Calculated properties

fergusonite lanthanum niobate | PET-OMAD-S (machine-learned potential) | K0 117 GPa; vs observed: bulk modulus 111 GPa (high-pressure study to 3.3 GPa)
SrLa₃ (Pm-3m) | PET-OMAD-S (machine-learned potential) | K0 21 GPa